Computed values

HSE12s+SOC predicts that the tetragonal WMoCr (100) surface (space group P4/nmm, no. 129) (film 7.6 angstroms in thickness) has a calculated band gap of 0.00 eV. GGA-PBEsol predicts that tetragonal Sr4SnP (space group P4/mmm, no. 123) has an elastic stiffness c33 of 69.72 GPa, an elastic stiffness c44 of 11.66 GPa, a Poisson's ratio (Hill) of 0.270, a speed of sound (longitudinal, polycrystalline) of 3.762 km s⁻¹, a transverse acoustic velocity vT in polycrystalline form of 2.111 km s⁻¹ and a θD from the mean sound velocity of 212.2 K. HSE gives rhombohedral ordered Mg0.8Cd0.2Te (space group R3m, no. 160) an E_f of -0.94 eV atom⁻¹. r²SCAN gives tetragonal CaFeNiAs2 (space group I-4m2, no. 119) (remark: not the ground state) an E_f of -0.62 eV atom⁻¹. r²SCAN+rVV10 gives the Fe_Ge defect in tetragonal Zr3GeO8 (space group I-42m, no. 121) (1 out of 4) a net spin magnetisation per cell of 4 μ_B and a maximum spin magnetic moment on a single atom of 3.180 μ_B. r²SCAN gives the Mo_Nb defect in hexagonal NbCu2 (space group P6/mmm, no. 191) (1 out of 12) (remark: doubtful) a substitutional energy of 0.96 eV. HSE predicts that Ta substituting for Zr in MgZrPd (space group P31m) (1 in 9) has an electronic DOS in a window of about ±0.4 eV centered on the Fermi energy of 0.667 states/eV per atom. r²SCAN gives a neutral Ir vacancy (next to 8 Ir and 5 Si) in Ir3CoSi2 (space group Pmc21) (24-atom cell, from the pure elements) a defect formation energy of 1.04 eV. OFR2 predicts that HfTi7Zn4N4 (space group C2/m) (close pair) has an electronic DOS in a window of about ±0.4 eV centered on the Fermi energy of 0.508 states/eV per atom. DD-RSH-CAM gives the neutral Cr_i defect in monoclinic Li2CrCl4 (space group C2/c, no. 15) (cell size N_atoms = 28) (remark: not the ground state; doubtful: the k-mesh, or the interpolation on it, may be too coarse) a calculated largest energy gap near the Fermi level of 1.437 eV and a calculated E_LUMO − E_HOMO of 1.437 eV. r²SCAN+D3(BJ) gives a two-dimensional structure of rhombohedral In3Se4 (space group R-3m, no. 166) (2 monolayers) an avg. NN distance rNN of 2.724 Å, a z_max − z_min of the atomic positions of 22.58 Å and a mean spacing of neighbouring layers of 12.83 Å. r²SCAN predicts that the neutral V_Ga defect (12-fold site) in triclinic Rh2Ga5 (space group P-1, no. 2) (cell size N_atoms = 28) has an average displacement of first-nearest-neighbor atoms away from the defect site of -0.113 Å and a maximum atomic displacement in the host lattice of 0.726 Å. rVV10 predicts that a two-dimensional structure of monoclinic Hf2VS4Te2 (space group C2/m, no. 12) (2 monolayers) has an avg. NN distance rNN of 2.577 Å, a z_max − z_min of the atomic positions of 10.43 Å and a mean spacing of neighbouring layers of 6.636 Å. optB86b-vdW predicts that a two-dimensional structure of trigonal ordered HfS1.5Se0.5 (space group P-3m1, no. 164) (1 ML) has an IP of 6.21 eV. v2-sregTM gives the Pb_P defect (site 3 of 4) in beta-zinc diphosphide (1 out of 16) a calculated largest energy gap near the Fermi level of 0.312 eV and a calculated E_LUMO − E_HOMO of 0.000 eV. In experiments on undoped ZnP2 (beta, monoclinic, P21/c), the band gap is 1.6 eV (exciton optical spectroscopy). HSE predicts that Zn substituting for Be in BeCN2 (space group I-42d) (1 in 12) has a calculated largest energy gap near the Fermi level of 5.698 eV and a calculated E_LUMO − E_HOMO of 5.698 eV. MGGAC predicts that the monoclinic MgZr2 (10-11) surface (space group C2/m, no. 12) (film 10.9 angstroms in thickness) has a vacuum work function of 3.84 eV. rVV10 gives a two-dimensional structure of orthorhombic ordered InSe0.5S0.5 (space group Imm2, no. 44) (1 ML) an energy of cleavage of 0.31 J/m2. r²SCAN gives the (10-10) surface of NaN3 (space group R-3m) (5.3 Å film) an electron affinity χ of 1.95 eV. GGA-PBEsol predicts that rhombohedral Hf5Al2N3 (space group R-3m, no. 166) has an electronic DOS in a window of about ±0.4 eV centered on the Fermi energy of 0.343 states/eV per atom. HSE12 predicts that the (001) surface of CrIr2 (space group Cmcm) (4.2 Å film) has a vacuum work function of 5.20 eV. HSE predicts that the (10-11) surface of ScInO (space group R-3m) (8.9 Å film) has a calculated band gap of 0.00 eV. GGA-PBEsol gives the neutral In_As defect (site 3 of 8) in monoclinic ordered In0.625Al0.375As (space group Pm, no. 6) (32-atom host supercell, chemical potentials taken from the elemental phases) (remark: doubtful) a defect formation energy of 2.28 eV. MACE-MPA-0 (machine-learned potential) predicts that the neutral V_Y defect (site 3 of 3) in monoclinic ordered Y3Ta0.5Nb0.5O7 (space group C2/m, no. 12) (44-atom host supercell, chemical potentials taken from the elemental phases) has a defect formation energy of 11.27 eV. GGA-PBEsol predicts that orthorhombic TaSi2C3 (space group Cmc21, no. 36) has a volume of 11.2 A^3/atom. DFT-LDA gives Si substituting for Ga (4-fold site) in SrRh2Ga2 (space group Cmme) (1 in 12) an electronic DOS in a window of about ±0.4 eV centered on the Fermi energy of 0.421 states/eV per atom. r²SCAN+D3(BJ)-ATM predicts that Li2ZrF6 (space group P-31m) has a volume of 10.8 A^3/atom. As measured, it has a volume of 11.12 Å³/atom (diffraction). HSEsol gives the monoclinic Mg2Cr2O7 (110) surface (space group C2/m, no. 12) (film 4.9 angstroms in thickness) (remark: doubtful: it includes the strain energy of another functional's geometry) a γ_surf of 0.61 J/m2. r²SCAN+D3(BJ)-ATM gives the tetragonal Pt2AuGa2 (100) surface (space group P4/mbm, no. 127) (film 11.1 angstroms in thickness) an electronic DOS in a window of about ±0.2 eV centered on the Fermi energy of 0.285 states/eV per atom. HSE06+D3(BJ) gives a sheet of TaWS3Se (space group Cm) (2 layers) a calculated band gap of 0.00 eV. GGA-PBEsol gives the neutral V_Sc defect in cubic Mg2Sc6C (space group Fm-3m, no. 225) (36-atom host supercell, chemical potentials taken from the elemental phases) a defect formation energy of 2.43 eV. r²SCAN predicts that rhombohedral Hf3Ta3Zr2V (space group R3, no. 146) (remark: doubtful) has an energy of mixing ΔE_mix (reference states: HfTaZr and HfTaV, both in space group P3m1) of 7.355 meV atom⁻¹.